Calculated properties

Within r2SCAN, hexagonal titanium diboride is found to have a volume per atom of 8.5 Å³ per atom. Measurements on it find a volume of 8.55 Å³/atom (diffraction).
NbSiAs in P4/nmm ((001) in-plane biaxial strain of +1%) was studied in r2SCAN, where its volume per atom equals 16.4 Å³ per atom. Measurements on unstrained NbSiAs (P4/nmm) find a volume of 16.04 Å³/atom (diffraction).
Within LDA, HfNbSi in P3m1 is found to have a volume per atom of 18.1 Å³ per atom.
AlB2-type scandium diboride was studied in LDA, where its volume per atom equals 9.5 Å³ per atom. In the lab, it shows a volume of 10.08 Å³/atom (diffraction).
AlTiCN in P3m1 was studied in r2SCAN, where its volume per atom equals 11.0 Å³ per atom.
Within GFN1-xTB (tight binding), wurtzite Si$_{0.5}$Ge$_{0.5}$ in P6$_{3}$mc is found to have a volume per atom of 23.2 Å³ per atom.
Within r²SCAN+SOC, NbCu in P63/mmc is found to have a volume per atom of 16.3 Å³ per atom.
Within LDA, zinc silicon nitride (ZnSiN$_{2}$) in P3m1 (external pressure of 3 GPa) is found to have a volume per atom of 10.1 Å³ per atom.